DFT results

Q: What does RPBE give for a neutral Cd$_\text{i}$ center in ordered Cd$_{0.5}$Zn$_{0.5}$Se [Pmc2$_1$, #26] (32-atom cell, chemical potentials of the pure elements) (remark: doubtful)?
A: The formation energy is 1.89 eV.

Q: What does PBEsol give for a neutral V$_\text{Ge}$ center (site 1 of 3) in ordered Ge$_{0.375}$Si$_{0.625}$ [Pm, #6] (32-atom supercell) (remark: doubtful)?
A: The net spin moment of the cell is 0.321 μB and the largest spin moment on one atom is 0.044 μB.

Task: estimate the r²SCAN result for Sc$_2$In$_2$AlN$_5$ (scandium indium aluminum nitride) [C2/m, #12].
Answer: shortest distance between two atoms 2.139 Å

Task: estimate the r²SCAN result for the (110) face of MnFeB$_8$ (manganese iron boride) [P2/m, #10] (10.0 Å thick layer) (remark: doubtful).
Answer: work function 5.00 eV

Task: estimate the PBE result for a two-dimensional (2D) nanosheet of WS$_2$ (tungsten disulfide) [P6$_3$/mmc, #194] (number of layers: 2).
Answer: ionization potential 5.28 eV
As measured, WS2 (R3m) has an ionisation energy of 5.74 eV (film, 1 layer).

Q: What does PBEsol give for K$_3$TlCl$_4$ (potassium thallium chloride) [Pm$\bar{3}$m, #221]?
A: The mean electron effective mass is 0.45 electron masses.

Q: What does r2SCAN+D3(BJ) give for a two-dimensional (2D) nanosheet of ordered Mg$_{0.5}$Zn$_{0.5}$Cl$_2$ [C2/m, #12] (number of layers: 2)?
A: The electron affinity is 3.09 eV.

Task: estimate the PBE result for a neutral V$_\text{Ru}$ center (next to 8 Ru and 6 Si) in Ru$_5$Si$_3$ (ruthenium silicide) [Pbam, #55] (32-atom supercell).
Answer: density of states within about 0.4 eV of the Fermi level 0.737 states/eV per atom